crystal; symmetry; experiment; theory; volume [Å3/atom]
hexagonal AgAl; P-6m2; AgAl (R-3m): volume 17.18 Å³/atom (diffraction); r2SCAN+rVV10; 16